Simulation summary

NaBeP (space group P6$_3$/mmc, #194)
functional: r²SCAN
volume: 17.0 Å³/atom

Mg$_5$ZnTe$_3$Se$_3$ (space group R3, #146)
functional: PET-OMat-S+D3(BJ) (machine-learned potential)
volume: 28.6 Å³/atom

barium aluminate (space group C2, #5)
functional: PBEsol
volume: 14.8 Å³/atom
measured: BaAl2O4 (P6322): volume 14.88 Å³/atom (diffraction)

NbWGe2Si2 (space group P4mm)
functional: revTPSS
volume: 14.6 Å³/atom